| compound | symmetry | system | experiment | theory | remark | result |
|---|---|---|---|---|---|---|
| Si$_2$CGe | Pmn2$_1$ | Ga on the Si site (Ga$_{\mathrm{Si}}$) (4-fold site), substitution level 1/16 | - | SCAN | doubtful: it relaxed to a cell whose proportions differ from the given one's by over 8% | average DOS within approximately ±0.4 eV of the Fermi level 0.097 states/eV per atom |
| ferroelectric orthorhombic zirconium(IV) oxide (010) surface | - | 5.1 Å slab | ZrO2 (phase not stated): mean surface energy 0.6 J/m² | r2SCAN | - | surface energy 1.72 J m⁻² |
| TlTaS$_3$ (010) surface | Pnma | 3.5 Å slab | - | r2SCAN | - | electron affinity χ 5.01 eV |
| IrAgCuAl$_9$ | P4mm | - | - | PBE | - | average DOS within approximately ±0.4 eV of the Fermi level 0.327 states/eV per atom |
| fluorite-type lutetium dihydride (111) surface | Fm$\bar{3}$m | 14.5 Å slab | - | revPBE+D3(BJ) | - | average DOS within approximately ±0.2 eV of the Fermi level 0.160 states/eV per atom |
| HfSnPtSe$_6$ | P3m1 | neutral Hf antisite on the Pt site (Hf$_{\mathrm{Pt}}$), pure-element reservoirs, 36-atom supercell | - | PBE | doubtful: it includes the strain energy of another functional's geometry | formation enthalpy -1.81 eV |
| CoNiSi$_4$ | P4/mmm | Fe on the Co site (Fe$_{\mathrm{Co}}$), substitution level 1/4 | - | PET-OMat-S (machine-learned potential) | - | ΔE$_{sub}$ 0.36 eV |
| Cd$_3$Ga$_2$O$_6$ | Cm | - | - | PBE0 | - | computed max. energy gap near E$_F$ 1.583 eV; computed HOMO-LUMO gap 1.583 eV |
| wurtzite HgSe | P63mc | (11-20) surface, 6.6 Å film | - | PBE | - | electron affinity χ 4.58 eV |
| titanium monosilicide (100) surface | Cmmm | 9.0 Å slab | - | LDA | - | avg. NN distance r$_{NN}$ 2.599 angstrom; film thickness measured between the outermost atomic centers 7.248 angstrom; minimum nearest-neighbour distance 2.571 angstrom |
| InGaN2 | P-4m2 | Co substituting for Ga, under -2% of biaxial strain in the (001) plane, 1 in 8 | - | PBE | - | total magnetic moment per cell 4.078 μB; highest spin magnetic moment among all atomic sites 2.628 μB |
| ScGaAl$_2$P$_4$ (110) surface | P4/mmm | 5.2 Å slab | - | r2SCAN+rVV10 | - | surface energy 0.66 J m⁻² |
| CaCdS$_2$O$_8$ | Amm2 | - | - | PBEsol | doubtful | hole effective mass (harmonic mean over directions) 3.377 m₀ |
| IrPt$_7$ | Cmmm | In on the Ir site (In$_{\mathrm{Ir}}$), substitution level 1/4 | - | PBEsol | - | ΔE$_{sub}$ -1.55 eV |
| aluminium (110) surface | - | 8.5 Å slab | Al (Fm-3m): mean surface energy 1.08 J/m² (polycrystal) | EAM (force field) | - | surface energy 1.03 J m⁻² |
| hafnium titanate (110) surface | I4$_1$md | 4.7 Å slab | - | PBEsol | - | avg. NN distance r$_{NN}$ 1.861 angstrom; film thickness measured between the outermost atomic centers 4.189 angstrom; minimum nearest-neighbour distance 1.815 angstrom |
| m-hafnium(IV) oxide (001) surface | - | 5.3 Å slab | HfO2 (phase not stated): electron affinity 2.7 eV | r2SCAN | - | electron affinity χ 2.62 eV |
| LiBSe$_2$ | P3m1 | - | - | LDA | - | mean atomic volume 17.2 Å^3/atom |
| SnGeO$_4$ (100) surface | Pmn2$_1$ | 6.2 Å slab | - | MACE-MPA-0 (machine-learned potential) | - | surface energy 1.14 J m⁻² |
| alpha′-digallium trisulfide (010) surface | Cc | 9.8 Å slab | bulk Ga2S3 (Cc): band gap 3.2 eV | HSE06@PBE | - | computed lowest direct bandgap 2.830 eV |
| SnGe3C4 | Pm | - | - | PET-OMat-S (machine-learned potential) | - | formation energy per atom 0.58 eV/atom |
| Fe$_3$CoNi$_8$ | Pmmm | - | - | MACE-MPA-0 (machine-learned potential) | - | VRH shear modulus G 101.7 GPa; VRH Young's modulus 262.0 GPa; Poisson's ratio (Voigt–Reuss–Hill average) 0.288 |
| Fe$_9$Co$_7$ | Pm$\bar{3}$m | Pt on the Fe site (Pt$_{\mathrm{Fe}}$) (next to 8 Fe), substitution level 1/18 | - | LDA | - | average DOS within approximately ±0.4 eV of the Fermi level 0.949 states/eV per atom; spin polarization near the Fermi level -52.12 %; total magnetic moment per cell 68.5 μB; highest spin magnetic moment among all atomic sites 2.579 μB |
| FeNiB$_2$ (010) surface | P2$_1$/m | 9.1 Å slab | - | LDA | - | work function φ 5.43 eV |
| MgCdF$_4$ | Cmmm | - | - | PBEsol | - | mean atomic volume 13.1 Å^3/atom |
| HfMoCN | P3m1 | (11-20) surface, 8.9 Å film | - | PBEsol | - | work function φ 4.06 eV |
| orthorhombic plumbous fluoride (001) surface | - | 3.9 Å slab | - | CHGNet 0.3.0 (machine-learned potential) | - | surface energy 0.14 J m⁻² |
| Al$_2$AsSb | P1 | Se on the As site (Se$_{\mathrm{As}}$) (site 3 of 3), substitution level 1/6 | - | PBEsol | doubtful | total magnetic moment per cell 0.084 μB; highest spin magnetic moment among all atomic sites 0.005 μB |
| PtNiCuAl2 | P3m1 | (11-20) surface, 4.1 Å film | - | PBE | - | work function φ 4.53 eV |
| LiNbO2 | P63/mmc | - | volume 9.66 Å³/atom (diffraction) | PBE | - | mean atomic volume 9.7 Å^3/atom |
| YSc$_6$InN$_8$ | Cmmm | neutral vacant N site (Va$_{\mathrm{N}}$) (next to 1 In, 4 Sc and 1 Y), pure-element reservoirs, 32-atom supercell | - | PET-OMat-S (machine-learned potential) | - | formation enthalpy 2.67 eV |
| 2H-tungsten(IV) sulfide | P6$_3$/mmc | 2D sheet, 2L | - | r2SCAN+rVV10 | - | avg. NN distance r$_{NN}$ 2.408 angstrom; thickness between the outermost atoms 9.397 angstrom; average spacing between neighboring layers 6.270 angstrom |